Simulation summary

Within r2SCAN+rVV10, Co5Ir [Amm2, #38] is found to have a net moment of 1.62 μB/atom.

Within SevenNet-l3i5+D3(BJ) (machine-learned potential), HgZnMgTe3 [Imm2, #44] (+1% equibiaxial strain in (001)) is found to have an energy relative to the unstrained cell of 0.691 meV/atom and a mean in-plane stress, positive in tension of 0.340 GPa.

Within DFT-LDA, a two-dimensional crystal of LaI2 is found to have an energy of formation of -1.80 eV/atom.

Within DFT (PBEsol), ZnMg2O3 [C2/m, #12] (-3% biaxial (010) strain at constant perpendicular cell length) is found to have a theoretical smallest direct gap of 3.825 eV.

Within MACE-MPA-0 (machine-learned potential), Pt2Pd3Ge2Sn3 [P3m1, #156] (P = 4 GPa) is found to have a volume of 19.8 Å³/atom.

CuNiCo [Imm2, #44] was studied in EAM (force field), where its volume equals 11.3 Å³/atom.

Within DFT (PBEsol), Re2S3Te [P3m1, #156] is found to have a net moment of 0.06 μB/atom.

Rb3NbSe4 [I-42m] was studied in DFT (PBE), where its volume equals 46.8 Å³/atom.

Zn4GeSiO8 [I-4, #82] was studied in SevenNet-l3i5+D3(BJ) (machine-learned potential), where its energy of formation equals -1.82 eV/atom.

Within DFT (PBE), NbVSiGe [Pmmm] is found to have a density of states within about 0.2 eV of the Fermi level of 0.654 states/eV per atom and a mean Fermi velocity of 4.863 10⁵ m/s.

Sn2ZnMgO6 [Pm, #6] was studied in rigid-ion Morse (force field), where its volume equals 11.6 Å³/atom.

When ZrH2 (I4/mmm) is measured, the volume is 9.13 Å³/atom (diffraction). Within DFT-LDA, tetragonal ZrH2 is found to have a volume of 8.7 Å³/atom.